Calculated properties

Calculations on the NiAu (10-10) surface (R-3m) (6.5 Å thick film) with DFT-PBEsol yield a net magnetization of 0.3 μB/atom.
With PET-OMat-S (machine-learned potential), we obtain for In2GaAsP2 (Cc) a shear modulus (VRH average) of 33.66 GPa, an isotropic Young's modulus in the Voigt–Reuss–Hill (VRH) scheme of 84.72 GPa, a largest normal-mode wavenumber at the simulation cell's Brillouin-zone center of 331.6 cm-1, an energy relative to the composition-weighted average of Ga3AsP2 and In3AsP2 in their Cc forms of 9.266 meV/atom, a Poisson's ratio (Voigt–Reuss–Hill average) of 0.259 and a hardness (Vickers, empirical estimate) of 5.083 GPa.
Calculations on a neutral Si monovacancy (V_Si) in SnSiO4 (Cmmm) (24-atom host supercell) with DFT-PBEsol yield an average outward displacement of the defect's nearest neighbors of 0.207 Å and a maximum host-atom displacement Δr_max of 0.361 Å.
With DFT-PBEsol, we obtain for a (110) thin film of indium monoarsenide (InAs) (thickness ~9 Å, Sb replacing the outermost As atoms) a CBM depth below vacuum of 3.9 eV.
Calculations on the zinc-blende mercury(II) selenide (110) surface (4.3 Å thick film) with DFT (LDA) yield an ionization potential (IP) of 5.6 eV. Measurements on HgSe (F-43m) find an ionisation energy of 5.8 eV (photoelectric threshold).
With DFT-PBE, we obtain for Y2ScAlO6 (R3) a harmonic mean of the directional hole effective masses of 1.143 m0.
Calculations on a neutral Be monovacancy (V_Be) in β-beryllium monoxide (O-rich limit, 32-atom supercell) with DFT-PBEsol yield a formation energy E_f of 3.3 eV.
With SevenNet-l3i5 (machine-learned potential), we obtain for InGaAl3As5 (Cm) an incompressibility of 60 GPa.
With PBE+D3(BJ), we obtain for Al2InGaTeSe3 (Cm) an atomic volume of 27 A^3/atom.
Calculations on a 2D form of W2MoS3Se3 (Cm) (1 monolayer) with PBE+D3(BJ) (remark: doubtful) yield a CBM depth below vacuum of 3.6 eV.
Calculations on Zr2Au (I4/mmm) with DFT-PBE yield a density of states within about 0.2 eV of the Fermi energy of 0.525 states/eV per atom and a mean magnitude of the group velocity on the Fermi surface of 4.182 10⁵ m/s.
With PBE+D3(BJ), we obtain for a sheet of MgZnCl4 (C2/m) (1 layer) a cleaving energy of 0.2 J/m².
With DFT-r2SCAN, we obtain for the (100) surface of LaNi2SnSi (I4mm) (8.5 Å film) a density of states within about 0.2 eV of the Fermi energy of 0.584 states/eV per atom.
Calculations on NaLiTaNbS6 (R3) with MACE-MPA-0 (machine-learned potential) yield a C11 of 60.77 GPa, a C12 of 37.16 GPa, a C13 of 28.17 GPa, a C33 of 71.93 GPa, a C44 of -10.01 GPa and a largest normal-mode wavenumber at the simulation cell's Brillouin-zone center of 438.8 cm-1.
Calculations on a sheet of 3R-MoS2 (R3m) (5 layers) with DFT-r2SCAN (remark: doubtful) yield a CBM depth below vacuum of 4.6 eV. As measured, MoS2 (P63/mmc) has an electron affinity of 4 eV.
With WC, we obtain for Ag replacing Mg (Ag_Mg) in ilmenite-type magnesium metagermanate (R-3) (substitution level 1/8) (remark: doubtful: it includes the strain energy of another functional's geometry) a substitution energy of 6.8 eV.
With vdW-DF, we obtain for a neutral C antisite on the Ti site (C_Ti) in TiSiC2 (R3m) (64-atom simulation cell, with respect to the elemental phases) (remark: doubtful: it includes the strain energy of another functional's geometry) a formation energy E_f of 3.3 eV.
Calculations on the WC-type chromium monocarbide (11-20) surface (4.0 Å thick film) with optB88-vdW (remark: doubtful) yield a density of states within about 0.2 eV of the Fermi energy of 0.853 states/eV per atom.
Calculations on a neutral As-on-Mg antisite (site 3 of 7) in Mg10InAs (Amm2) (36-atom cell, from the pure elements) with DFT-PBE (remark: doubtful: it includes the strain energy of another functional's geometry) yield a formation energy E_f of -0.5 eV.
Calculations on a neutral N antisite on the C site (N_C) in Hf4C3N (Pm-3m) (32-atom host supercell) with revTPSS yield a density of states within about 0.4 eV of the Fermi energy of 0.187 states/eV per atom.
Calculations on a 2D form of WMoS4 (Cm) (number of layers: 2) with r²SCAN+D3(BJ) yield a cleaving energy of 0.5 J/m².
Calculations on the (100) facet of strontium iron arsenide (SrFe2As2) (I4/mmm) (6.0 Å thick film) with DFT-r2SCAN (remark: doubtful: it includes the strain energy of another functional's geometry) yield a specific surface energy of 0.7 J/m².
Calculations on L12 FeNi3 (Pm-3m) with DFT-PBEsol yield an atomic volume of 11 A^3/atom. As measured, FeNi3 (Pm-3m) has a volume of 11.14 Å³/atom (diffraction).
Calculations on ZnCdSn2As2P2 (P1) with mBJ yield a harmonic mean of the directional hole effective masses of 0.200 m0.
With DFT-PBE, we obtain for a neutral O interstitial in rutile SnO2 (P42/mnm) (24-atom cell, Sn-rich) (remark: doubtful: it includes the strain energy of another functional's geometry) a formation energy E_f of 5.1 eV.
Calculations on the (0001) facet of tantalum digermanide (TaGe2) (P6222) (13.5 Å thick film) with PET-OMat-S (machine-learned potential) yield a specific surface energy of 1.5 J/m².
Calculations on Al12As9Sb2P (Pm) with PET-MAD-S 1.6 (machine-learned potential) yield a shear modulus (VRH average) of 38.20 GPa, an isotropic Young's modulus in the Voigt–Reuss–Hill (VRH) scheme of 95.76 GPa, a largest normal-mode wavenumber at the simulation cell's Brillouin-zone center of 398.7 cm-1 and an energy relative to the composition-weighted average of Al4As3Sb and Al4As3P in their Pmm2 forms of 5.842 meV/atom.
Calculations on Ti2TaPd3Ge3 (Amm2) with DFT (LDA) (remark: doubtful: it includes the strain energy of another functional's geometry) yield an enthalpy of formation of -0.7 eV/atom.
With PET-OMat-S (machine-learned potential), we obtain for Se substituting for Bi in Tl2SbBi (P4/mmm) (1 in 8) a substitution energy of -0.2 eV.
With DFT-PBEsol, we obtain for In replacing Al (In_Al) (11-fold site) in Sc3Ta3Al2N2 (Amm2) (substitution level 1/6) a substitution energy of 0.1 eV.
With DFT (LDA), we obtain for the (111) facet of cesium hexachlorotellurate(IV) (Cs2TeCl6) (Fm-3m) (5.8 Å thick film) an average nearest-neighbor distance of 2.742 Å, a film thickness measured between the outermost atomic centers of 2.888 Å and a shortest nearest-neighbor distance of 2.542 Å.
With PET-OMat-S (machine-learned potential), we obtain for the rock-salt lanthanum monosulphide (001) surface (14.5 Å thick film) a specific surface energy of 0.5 J/m².